Ta$_2$GaSe$_2$ (space group No. 166), +0.75% (0001) biaxial strain by r²SCAN+D3(BJ) -> density of states within about 0.2 eV of the Fermi energy 0.430 states/eV per atom, strain-induced change in total energy 1.200 meV per atom, mean in-plane stress σ$_∥$ (positive = tensile) 1.311 GPa
NaCl (sodium chloride) (space group No. 160), -1.5% (11$\bar{2}$0) biaxial strain by r2SCAN -> volume 28.8 Å³/atom [experimental value: unstrained NaCl (Fm-3m): volume = 22.42 Å³/atom (295 K, diffraction)]
CdScPS (space group No. 160) by HSE06 -> volume 25.7 Å³/atom
C$_2$H$_3$AuClN (space group No. 11), external pressure of 0.5 GPa by rVV10 -> volume 13.5 Å³/atom
PbVNO$_2$ (space group No. 123) by r2SCAN -> density of states within about 0.2 eV of the Fermi energy 0.271 states/eV per atom
Nb$_5$Sn$_3$C (space group No. 193) by SevenNet-0 (machine-learned potential) -> B$_0$ 125 GPa
Nb2ReS4Se2 (space group P3m1) by rVV10 -> density of states within about 0.2 eV of the Fermi energy 0.801 states/eV per atom, maximum spin magnetic moment on a single atom 0.401 μB
ordered AgSn$_{0.5}$Si$_{0.5}$Te$_2$ (space group No. 40) by HSE06 (remark: doubtful: it includes the strain energy of another functional's geometry) -> enthalpy of formation -0.06 eV atom⁻¹
MgMnMo$_2$O$_8$ (space group No. 3), +1% (010) biaxial strain by SCAN0 -> total magnetic moment per atom 0.42 μ_B/atom
Pt3Ni3PdSi2 (space group I-4m2), at 6 GPa by MS2 -> density of states within about 0.2 eV of the Fermi energy 0.728 states/eV per atom
orthorhombic calcium fluoride by HLE17 (remark: doubtful) -> hole eff. mass (directional harmonic avg.) 2.966 m0
ordered CaAu$_5$Al$_{0.5}$Ga$_{0.5}$ (space group No. 115) by r2SCAN -> density of states within about 0.4 eV of the Fermi energy 0.322 states/eV per atom
Sn$_2$ZrSe$_4$Te$_2$ (space group No. 164) by HSE06+D3(BJ) -> calculated energy gap 0.00 eV
Lu3SbO3 (space group C2/m) by r2SCAN (remark: doubtful: it includes the strain energy of another functional's geometry) -> enthalpy of formation -3.07 eV atom⁻¹
Au$_5$Si (space group No. 12) by OFR2 -> density of states within about 0.2 eV of the Fermi energy 0.281 states/eV per atom
CaZn$_2$O$_3$ (space group No. 71) by PBEsol -> enthalpy of formation -1.88 eV atom⁻¹
Au3Cu (space group P63/mmc) by EAM (force field) -> B$_0$ 194 GPa
TiCu2Al (space group P4/mmm) by PET-OMat-S (machine-learned potential) -> enthalpy of formation -0.21 eV atom⁻¹
BaCaPBr (space group No. 166) by SevenNet-0 (machine-learned potential) -> B$_0$ 26 GPa
Au$_5$Bi (space group No. 10) by r2SCAN -> frequency of the lowest Γ-point optical mode (negative values denote imaginary frequencies) 11.93 cm⁻¹
Cr$_3$Al$_2$B$_2$ (space group No. 65) by PET-OMat-S (machine-learned potential) (remark: not the ground state) -> enthalpy of formation -0.34 eV atom⁻¹
Pb$_7$S$_3$SeTe$_3$ (space group No. 160) by LDA (remark: doubtful: it includes the strain energy of another functional's geometry) -> enthalpy of formation -0.55 eV atom⁻¹
Hg2Be2S3Te (space group P4mm) by PET-OMat-S (machine-learned potential) -> enthalpy of formation -0.17 eV atom⁻¹
rock-salt niobium nitride by HSE06 -> B$_0$ 346 GPa [experimental value: bulk modulus = 292 GPa (single crystal, from measured single-crystal elastic constants)]
Ba2PtNiO6 (space group R-3), on the lattice of Sr2PtNiO6 by PBEsol -> density of states within about 0.2 eV of the Fermi energy 0.836 states/eV per atom, DOS spin polarization near E$_F$ -13.91 %, maximum spin magnetic moment on a single atom 0.665 μB
Nb$_6$V$_7$ (space group No. 166) by HSE06 -> calculated energy gap 0.00 eV
Cd$_5$Hg$_2$Se$_7$ (space group No. 160) by r2SCAN -> enthalpy of formation -0.60 eV atom⁻¹
Ti4Si3O (space group Cmmm) by PBEsol+U -> volume 15.0 Å³/atom
La$_3$Ru$_2$Zn$_4$ (space group No. 12) by SG4 -> volume 21.0 Å³/atom
Sc2N3 (space group P-3m1) by r2SCAN -> volume 11.7 Å³/atom
B3AlAs4 (space group Amm2) by r2SCAN -> B$_0$ 112 GPa
CsKInBi (space group No. 160), external pressure of 0.5 GPa by r2SCAN -> calculated minimum direct energy gap 0.929 eV